Simulation summary

rhombohedral Ag2Cd [R-3m] by revPBE => volume 19.6 Å³ per atom
hcp Os, under 6 GPa pressure by GGA-PBEsol => volume 13.7 Å³ per atom [lab value: Os (P63/mmc) at ambient pressure: volume = 13.98 Å³/atom (diffraction)]
rhombohedral GaAlN2 [R-3m] by PET-OMAD-S (machine-learned potential) => volume 8.9 Å³ per atom
defect chalcopyrite ZnGa2Se4 [I-4] by DFT-LDA => volume 22.8 Å³ per atom
cubic LiF [Fm-3m], under 1.5 GPa pressure by PBE+D3 => volume 7.9 Å³ per atom [lab value: LiF (Fm-3m) at ambient pressure: volume = 8.17 Å³/atom (diffraction)]
Ge2Sn [I41/amd] by DFT-LDA => volume 25.9 Å³ per atom
cubic Ag2Sn [Fm-3m] by GGA-PBEsol => volume 21.9 Å³ per atom
TaRuN [P4/nmm] by GGA-PBE => volume 12.1 Å³ per atom
cubic HgF2 [Fm-3m] by GGA-PBE => volume 15.0 Å³ per atom [lab value: volume = 14.17 Å³/atom (diffraction)]
trigonal Sn2O [P-3m1] by DFT-LDA => volume 18.4 Å³ per atom
cubic Cu [Fm-3m], (001) biaxial strain, ε = -0.8% by EAM (force field) => volume 12.0 Å³ per atom [lab value: unstrained Cu (Fm-3m): volume = 11.81 Å³/atom (diffraction)]
B1 ZrC by DFT-LDA => volume 12.5 Å³ per atom [lab value: volume = 12.98 Å³/atom (298 K, diffraction)]
trigonal Nb4Ru2CN [P-3m1] by PET-MAD-S 1.6 (machine-learned potential) => volume 13.8 Å³ per atom
tetragonal InAl2N2As [I-4m2] by PET-OMat-S (machine-learned potential) => volume 16.0 Å³ per atom
trigonal InGaAsP3 [P3m1] by r2SCAN meta-GGA => volume 22.8 Å³ per atom
rhombohedral MgHgSe2 [R3m] by PET-OMAD-S (machine-learned potential) => volume 27.4 Å³ per atom
zinc blende AlP [F-43m] by GFN1-xTB (tight binding) => volume 21.5 Å³ per atom
LiMgPdSn [F-43m] by GGA-PBE => volume 17.3 Å³ per atom [lab value: volume = 16.54 Å³/atom (diffraction)]
zinc blende ZnSe, (001) biaxial strain, ε = +0.75% by r2SCAN+D3(BJ) => volume 22.5 Å³ per atom [lab value: unstrained ZnSe (F-43m): volume = 22.55 Å³/atom (diffraction)]
CsCl-type TiRu by optB88-vdW => volume 14.6 Å³ per atom [lab value: volume = 14.42 Å³/atom (diffraction)]
cubic YNiSb [F-43m] by DFT-LDA => volume 19.9 Å³ per atom [lab value: volume = 20.96 Å³/atom (diffraction)]
antifluorite Li2Se [Fm-3m], +1% biaxial strain in the (111) plane by PET-OMat-S (machine-learned potential) => volume 18.3 Å³ per atom [lab value: unstrained Li2Se (Fm-3m): volume = 18.05 Å³/atom (diffraction)]
zinc blende CdTe, (001) biaxial strain, ε = +1% by PET-OMat-S (machine-learned potential) => volume 36.6 Å³ per atom [lab value: unstrained CdTe (F-43m): volume = 34.01 Å³/atom (diffraction)]
tetragonal TiH2, under 7.5 GPa pressure by CHGNet 0.3.0 (machine-learned potential) (remark: doubtful: it relaxed to a cell whose proportions differ from the given one's by over 8%) => volume 6.9 Å³ per atom [lab value: TiH2 (I4/mmm) at ambient pressure: volume = 7.25 Å³/atom (diffraction)]